Within Boltzmann equation in r2SCAN, Mg2Mo3O8 in P6_3mc, hexagonal (temperature: 300) is found to have an average lattice thermal conductivity at 300 K (r2SCAN) of 19.0 W/m·K, a minimum over directions of the lattice thermal conductivity κl at 300 K from r2SCAN Boltzmann transport of 12.10 W/m·K, a κL anisotropy (max/min) at 300 K from the r²SCAN phonon BTE of 1.85, a mean relative phonon linewidth at 300 K (BTE, r2SCAN) of 0.78 % and a fractional contribution of intermode tunnelling to κph at T = 300 K from the phonon Boltzmann equation in r2SCAN of 1.82 %.
ZnBe15O16 in R3m, rhombohedral (temperature: 300) was studied in Boltzmann equation in r2SCAN, where its average lattice thermal conductivity at 300 K (r2SCAN) equals 135.7 W/m·K, its mean relative phonon linewidth at 300 K (BTE, r2SCAN) equals 0.25 % and its fractional contribution of intermode tunnelling to κph at T = 300 K from the phonon Boltzmann equation in r2SCAN equals 2.22 %.
Cs2GeO3 in C2/m, monoclinic (temperature: 300) was studied in Boltzmann equation in r2SCAN, where its average lattice thermal conductivity at 300 K (r2SCAN) equals 0.70 W/m·K, its minimum over directions of the lattice thermal conductivity κl at 300 K from r2SCAN Boltzmann transport equals 0.62 W/m·K, its κL anisotropy (max/min) at 300 K from the r²SCAN phonon BTE equals 1.30, its mean relative phonon linewidth at 300 K (BTE, r2SCAN) equals 7.77 % and its fractional contribution of intermode tunnelling to κph at T = 300 K from the phonon Boltzmann equation in r2SCAN equals 26.45 %.
ZnSnP2 in Pna21 (temperature: 300) was studied in Boltzmann equation in r2SCAN, where its average lattice thermal conductivity at 300 K (r2SCAN) equals 36.8 W/m·K, its minimum over directions of the lattice thermal conductivity κl at 300 K from r2SCAN Boltzmann transport equals 35.93 W/m·K, its κL anisotropy (max/min) at 300 K from the r²SCAN phonon BTE equals 1.05, its mean relative phonon linewidth at 300 K (BTE, r2SCAN) equals 0.34 % and its fractional contribution of intermode tunnelling to κph at T = 300 K from the phonon Boltzmann equation in r2SCAN equals 0.36 %. When ZnSnP2 (I-42d) is measured, the thermal conductivity is 4.2 W/(m K) (polycrystal, 300 K, flash thermal diffusivity).
Within Boltzmann equation in r2SCAN, AuGaO2 in R-3m, rhombohedral (temperature: 300) is found to have an average lattice thermal conductivity at 300 K (r2SCAN) of 22.6 W/m·K, a minimum over directions of the lattice thermal conductivity κl at 300 K from r2SCAN Boltzmann transport of 20.07 W/m·K, a κL anisotropy (max/min) at 300 K from the r²SCAN phonon BTE of 1.38, a mean relative phonon linewidth at 300 K (BTE, r2SCAN) of 1.40 % and a fractional contribution of intermode tunnelling to κph at T = 300 K from the phonon Boltzmann equation in r2SCAN of 1.00 %.
Within Boltzmann equation in r2SCAN, CaAlTiN3 in Cc (temperature: 300) is found to have an average lattice thermal conductivity at 300 K (r2SCAN) of 16.2 W/m·K, a minimum over directions of the lattice thermal conductivity κl at 300 K from r2SCAN Boltzmann transport of 14.79 W/m·K, a κL anisotropy (max/min) at 300 K from the r²SCAN phonon BTE of 1.23, a mean relative phonon linewidth at 300 K (BTE, r2SCAN) of 0.85 % and a fractional contribution of intermode tunnelling to κph at T = 300 K from the phonon Boltzmann equation in r2SCAN of 1.63 %.
Zn2AlTaN4 in I-4 (temperature: 300) was studied in Boltzmann equation in r2SCAN, where its average lattice thermal conductivity at 300 K (r2SCAN) equals 46.7 W/m·K, its minimum over directions of the lattice thermal conductivity κl at 300 K from r2SCAN Boltzmann transport equals 46.18 W/m·K, its κL anisotropy (max/min) at 300 K from the r²SCAN phonon BTE equals 1.04, its mean relative phonon linewidth at 300 K (BTE, r2SCAN) equals 0.94 % and its fractional contribution of intermode tunnelling to κph at T = 300 K from the phonon Boltzmann equation in r2SCAN equals 0.25 %.
Pa2O5 in R-3m, rhombohedral (temperature: 300) was studied in Boltzmann equation in r2SCAN, where its average lattice thermal conductivity at 300 K (r2SCAN) equals 7.6 W/m·K, its minimum over directions of the lattice thermal conductivity κl at 300 K from r2SCAN Boltzmann transport equals 6.92 W/m·K, its κL anisotropy (max/min) at 300 K from the r²SCAN phonon BTE equals 1.14, its mean relative phonon linewidth at 300 K (BTE, r2SCAN) equals 2.51 % and its fractional contribution of intermode tunnelling to κph at T = 300 K from the phonon Boltzmann equation in r2SCAN equals 7.62 %.
alpha-PbO2-type SnO2 in Pbcn, orthorhombic (temperature: 300) was studied in Boltzmann equation in r2SCAN, where its average lattice thermal conductivity at 300 K (r2SCAN) equals 28.0 W/m·K, its minimum over directions of the lattice thermal conductivity κl at 300 K from r2SCAN Boltzmann transport equals 25.12 W/m·K, its κL anisotropy (max/min) at 300 K from the r²SCAN phonon BTE equals 1.25, its mean relative phonon linewidth at 300 K (BTE, r2SCAN) equals 0.70 % and its fractional contribution of intermode tunnelling to κph at T = 300 K from the phonon Boltzmann equation in r2SCAN equals 0.95 %. In experiments on SnO2 (P42/mnm), the thermal conductivity is 30.3 W/(m K) (ceramic, 311 K, 98% SnO2, bulk density 6.62 g/cm3).
Within Boltzmann equation in r2SCAN, rhombohedral LaAlO3 (temperature: 300) is found to have an average lattice thermal conductivity at 300 K (r2SCAN) of 10.2 W/m·K, a minimum over directions of the lattice thermal conductivity κl at 300 K from r2SCAN Boltzmann transport of 9.51 W/m·K, a κL anisotropy (max/min) at 300 K from the r²SCAN phonon BTE of 1.21, a mean relative phonon linewidth at 300 K (BTE, r2SCAN) of 2.06 % and a fractional contribution of intermode tunnelling to κph at T = 300 K from the phonon Boltzmann equation in r2SCAN of 7.35 %. In the lab, it shows a thermal conductivity of 9 W/(m K) (295 K).
CdInPS in P3m1, trigonal (temperature: 300) was studied in Boltzmann equation in r2SCAN, where its average lattice thermal conductivity at 300 K (r2SCAN) equals 19.8 W/m·K, its minimum over directions of the lattice thermal conductivity κl at 300 K from r2SCAN Boltzmann transport equals 19.22 W/m·K, its κL anisotropy (max/min) at 300 K from the r²SCAN phonon BTE equals 1.05, its mean relative phonon linewidth at 300 K (BTE, r2SCAN) equals 0.60 % and its fractional contribution of intermode tunnelling to κph at T = 300 K from the phonon Boltzmann equation in r2SCAN equals 0.12 %.
Zr4O5N2 in Cc, monoclinic (temperature: 300) was studied in Boltzmann equation in r2SCAN, where its average lattice thermal conductivity at 300 K (r2SCAN) equals 4.11 W/m·K, its minimum over directions of the lattice thermal conductivity κl at 300 K from r2SCAN Boltzmann transport equals 3.75 W/m·K, its κL anisotropy (max/min) at 300 K from the r²SCAN phonon BTE equals 1.26, its mode-averaged phonon linewidth normalized by frequency at 300 K with the r2SCAN meta-GGA equals 2.8 % and its fractional contribution of intermode tunnelling to κph at T = 300 K from the phonon Boltzmann equation in r2SCAN equals 24.15 %.
chalcopyrite MgSiP2 (temperature: 300) was studied in Boltzmann equation in r2SCAN, where its average lattice thermal conductivity at 300 K (r2SCAN) equals 26.0 W/m·K, its minimum over directions of the lattice thermal conductivity κl at 300 K from r2SCAN Boltzmann transport equals 26.07 W/m·K, its κL anisotropy (max/min) at 300 K from the r²SCAN phonon BTE equals 1.02, its mean relative phonon linewidth at 300 K (BTE, r2SCAN) equals 0.58 % and its fractional contribution of intermode tunnelling to κph at T = 300 K from the phonon Boltzmann equation in r2SCAN equals 0.85 %.
Within Boltzmann equation in r2SCAN, LiMgAlF6 in P321 (temperature: 300) is found to have an average lattice thermal conductivity at 300 K (r2SCAN) of 5.8 W/m·K, a minimum over directions of the lattice thermal conductivity κl at 300 K from r2SCAN Boltzmann transport of 5.72 W/m·K, a κL anisotropy (max/min) at 300 K from the r²SCAN phonon BTE of 1.04, a mean relative phonon linewidth at 300 K (BTE, r2SCAN) of 2.00 % and a fractional contribution of intermode tunnelling to κph at T = 300 K from the phonon Boltzmann equation in r2SCAN of 15.00 %.
Cs2ZnSn in Cmcm, orthorhombic (temperature: 300) was studied in Boltzmann equation in r2SCAN, where its average lattice thermal conductivity at 300 K (r2SCAN) equals 0.52 W/m·K, its minimum over directions of the lattice thermal conductivity κl at 300 K from r2SCAN Boltzmann transport equals 0.43 W/m·K, its κL anisotropy (max/min) at 300 K from the r²SCAN phonon BTE equals 1.34, its mean relative phonon linewidth at 300 K (BTE, r2SCAN) equals 4.60 % and its fractional contribution of intermode tunnelling to κph at T = 300 K from the phonon Boltzmann equation in r2SCAN equals 16.00 %.
Within Boltzmann equation in r2SCAN, CdZnO2 in I-42d, tetragonal (temperature: 300) is found to have an average lattice thermal conductivity at 300 K (r2SCAN) of 10.7 W/m·K, a minimum over directions of the lattice thermal conductivity κl at 300 K from r2SCAN Boltzmann transport of 9.76 W/m·K, a κL anisotropy (max/min) at 300 K from the r²SCAN phonon BTE of 1.15, a mean relative phonon linewidth at 300 K (BTE, r2SCAN) of 1.11 % and a fractional contribution of intermode tunnelling to κph at T = 300 K from the phonon Boltzmann equation in r2SCAN of 2.22 %.
Within Boltzmann equation in r2SCAN, NiPtS2 in Pmna, orthorhombic (temperature: 300) is found to have an average lattice thermal conductivity at 300 K (r2SCAN) of 36.1 W/m·K, a minimum over directions of the lattice thermal conductivity κl at 300 K from r2SCAN Boltzmann transport of 32.52 W/m·K, a κL anisotropy (max/min) at 300 K from the r²SCAN phonon BTE of 1.24, a mean relative phonon linewidth at 300 K (BTE, r2SCAN) of 0.37 % and a fractional contribution of intermode tunnelling to κph at T = 300 K from the phonon Boltzmann equation in r2SCAN of 0.25 %.
FeGa2Al in P-42_1m, tetragonal (temperature: 300) was studied in Boltzmann equation in r2SCAN, where its average lattice thermal conductivity at 300 K (r2SCAN) equals 6.12 W/m·K, its minimum over directions of the lattice thermal conductivity κl at 300 K from r2SCAN Boltzmann transport equals 5.27 W/m·K, its κL anisotropy (max/min) at 300 K from the r²SCAN phonon BTE equals 1.24, its mean relative phonon linewidth at 300 K (BTE, r2SCAN) equals 1.10 % and its fractional contribution of intermode tunnelling to κph at T = 300 K from the phonon Boltzmann equation in r2SCAN equals 3.97 %.
chalcopyrite CuAlTe2 (temperature: 300) was studied in Boltzmann equation in r2SCAN, where its average lattice thermal conductivity at 300 K (r2SCAN) equals 9.8 W/m·K, its minimum over directions of the lattice thermal conductivity κl at 300 K from r2SCAN Boltzmann transport equals 9.71 W/m·K, its κL anisotropy (max/min) at 300 K from the r²SCAN phonon BTE equals 1.01, its mean relative phonon linewidth at 300 K (BTE, r2SCAN) equals 1.04 % and its fractional contribution of intermode tunnelling to κph at T = 300 K from the phonon Boltzmann equation in r2SCAN equals 1.14 %. When it is measured, the thermal conductivity is 5.6 W/(m K) (300 K, less the electrons' part).
YB3O6 in R3, rhombohedral (temperature: 300) was studied in Boltzmann equation in r2SCAN, where its average lattice thermal conductivity at 300 K (r2SCAN) equals 8.3 W/m·K, its minimum over directions of the lattice thermal conductivity κl at 300 K from r2SCAN Boltzmann transport equals 8.12 W/m·K, its κL anisotropy (max/min) at 300 K from the r²SCAN phonon BTE equals 1.07, its mean relative phonon linewidth at 300 K (BTE, r2SCAN) equals 1.40 % and its fractional contribution of intermode tunnelling to κph at T = 300 K from the phonon Boltzmann equation in r2SCAN equals 3.00 %.
Within Boltzmann equation in r2SCAN, Ru2ZrSn in Fm-3m (temperature: 300) (remark: without scattering by electrons) is found to have an average lattice thermal conductivity at 300 K (r2SCAN) of 27.0 W/m·K, a minimum over directions of the lattice thermal conductivity κl at 300 K from r2SCAN Boltzmann transport of 26.97 W/m·K and a κL anisotropy (max/min) at 300 K from the r²SCAN phonon BTE of 1.00.
Within Boltzmann equation in r2SCAN, Y5NbMo2O16 in P2/c, monoclinic (temperature: 300) is found to have an average lattice thermal conductivity at 300 K (r2SCAN) of 2.28 W/m·K, a minimum over directions of the lattice thermal conductivity κl at 300 K from r2SCAN Boltzmann transport of 1.91 W/m·K, a κL anisotropy (max/min) at 300 K from the r²SCAN phonon BTE of 1.52, a mode-averaged phonon linewidth normalized by frequency at 300 K with the r2SCAN meta-GGA of 3.0 % and a fractional contribution of intermode tunnelling to κph at T = 300 K from the phonon Boltzmann equation in r2SCAN of 32.10 %.
Ga2HfO5 in C2/m, monoclinic (temperature: 300) was studied in Boltzmann equation in r2SCAN, where its average lattice thermal conductivity at 300 K (r2SCAN) equals 7.9 W/m·K, its minimum over directions of the lattice thermal conductivity κl at 300 K from r2SCAN Boltzmann transport equals 3.75 W/m·K, its κL anisotropy (max/min) at 300 K from the r²SCAN phonon BTE equals 3.54, its mean relative phonon linewidth at 300 K (BTE, r2SCAN) equals 1.79 % and its fractional contribution of intermode tunnelling to κph at T = 300 K from the phonon Boltzmann equation in r2SCAN equals 4.43 %.
AgSbO3 in F-43m, cubic (temperature: 300) was studied in Boltzmann equation in r2SCAN, where its average lattice thermal conductivity at 300 K (r2SCAN) equals 1.57 W/m·K, its minimum over directions of the lattice thermal conductivity κl at 300 K from r2SCAN Boltzmann transport equals 1.57 W/m·K, its κL anisotropy (max/min) at 300 K from the r²SCAN phonon BTE equals 1.00, its mode-averaged phonon linewidth normalized by frequency at 300 K with the r2SCAN meta-GGA equals 6.2 % and its fractional contribution of intermode tunnelling to κph at T = 300 K from the phonon Boltzmann equation in r2SCAN equals 45.16 %.
Rb4ZnP2 in R-3m, rhombohedral (temperature: 300) was studied in Boltzmann equation in r2SCAN, where its average lattice thermal conductivity at 300 K (r2SCAN) equals 0.95 W/m·K, its minimum over directions of the lattice thermal conductivity κl at 300 K from r2SCAN Boltzmann transport equals 0.80 W/m·K, its κL anisotropy (max/min) at 300 K from the r²SCAN phonon BTE equals 1.28, its mean relative phonon linewidth at 300 K (BTE, r2SCAN) equals 4.58 % and its fractional contribution of intermode tunnelling to κph at T = 300 K from the phonon Boltzmann equation in r2SCAN equals 10.08 %.
Be2GeSiN4 in P-4m2, tetragonal (temperature: 300) was studied in Boltzmann equation in r2SCAN, where its average lattice thermal conductivity at 300 K (r2SCAN) equals 138.1 W/m·K, its minimum over directions of the lattice thermal conductivity κl at 300 K from r2SCAN Boltzmann transport equals 52.67 W/m·K, its κL anisotropy (max/min) at 300 K from the r²SCAN phonon BTE equals 3.43, its mean relative phonon linewidth at 300 K (BTE, r2SCAN) equals 0.20 % and its fractional contribution of intermode tunnelling to κph at T = 300 K from the phonon Boltzmann equation in r2SCAN equals 0.00 %.
BaSiO3 in P-1, triclinic (temperature: 300) was studied in Boltzmann equation in r2SCAN, where its average lattice thermal conductivity at 300 K (r2SCAN) equals 1.15 W/m·K, its minimum over directions of the lattice thermal conductivity κl at 300 K from r2SCAN Boltzmann transport equals 0.90 W/m·K, its κL anisotropy (max/min) at 300 K from the r²SCAN phonon BTE equals 1.65, its mean relative phonon linewidth at 300 K (BTE, r2SCAN) equals 2.87 % and its fractional contribution of intermode tunnelling to κph at T = 300 K from the phonon Boltzmann equation in r2SCAN equals 22.91 %.
Within Boltzmann equation in r2SCAN, half-Heusler ZrNiGe (temperature: 300) is found to have an average lattice thermal conductivity at 300 K (r2SCAN) of 20.5 W/m·K, a minimum over directions of the lattice thermal conductivity κl at 300 K from r2SCAN Boltzmann transport of 20.52 W/m·K, a κL anisotropy (max/min) at 300 K from the r²SCAN phonon BTE of 1.00, a mean relative phonon linewidth at 300 K (BTE, r2SCAN) of 0.43 % and a fractional contribution of intermode tunnelling to κph at T = 300 K from the phonon Boltzmann equation in r2SCAN of 0.37 %.
Within Boltzmann equation in r2SCAN, beta-cristobalite-type GeO2 in I-42d, tetragonal (temperature: 300) is found to have an average lattice thermal conductivity at 300 K (r2SCAN) of 10.9 W/m·K, a minimum over directions of the lattice thermal conductivity κl at 300 K from r2SCAN Boltzmann transport of 8.09 W/m·K, a κL anisotropy (max/min) at 300 K from the r²SCAN phonon BTE of 1.52, a mean relative phonon linewidth at 300 K (BTE, r2SCAN) of 1.65 % and a fractional contribution of intermode tunnelling to κph at T = 300 K from the phonon Boltzmann equation in r2SCAN of 1.80 %. Measurements on GeO2 (P42/mnm) find a thermal conductivity of 52.9 W/(m K) (film, 1100 nm, along c, 300 K, time-domain thermoreflectance).
LuCuO2 in R-3m, rhombohedral (temperature: 300) was studied in Boltzmann equation in r2SCAN, where its average lattice thermal conductivity at 300 K (r2SCAN) equals 20.5 W/m·K, its minimum over directions of the lattice thermal conductivity κl at 300 K from r2SCAN Boltzmann transport equals 19.37 W/m·K, its κL anisotropy (max/min) at 300 K from the r²SCAN phonon BTE equals 1.17, its mean relative phonon linewidth at 300 K (BTE, r2SCAN) equals 1.50 % and its fractional contribution of intermode tunnelling to κph at T = 300 K from the phonon Boltzmann equation in r2SCAN equals 0.46 %.
Cs4GaAlBi4 in P2_1/m, monoclinic (temperature: 300) was studied in Boltzmann equation in r2SCAN, where its average lattice thermal conductivity at 300 K (r2SCAN) equals 0.27 W/m·K, its minimum over directions of the lattice thermal conductivity κl at 300 K from r2SCAN Boltzmann transport equals 0.21 W/m·K, its κL anisotropy (max/min) at 300 K from the r²SCAN phonon BTE equals 1.66, its mean relative phonon linewidth at 300 K (BTE, r2SCAN) equals 3.93 % and its fractional contribution of intermode tunnelling to κph at T = 300 K from the phonon Boltzmann equation in r2SCAN equals 19.27 %.
Within Boltzmann equation in r2SCAN, BaHo2NiO5 in Immm, orthorhombic (temperature: 300) (remark: without scattering by spins) is found to have an average lattice thermal conductivity at 300 K (r2SCAN) of 3.63 W/m·K and a minimum over directions of the lattice thermal conductivity κl at 300 K from r2SCAN Boltzmann transport of 2.88 W/m·K.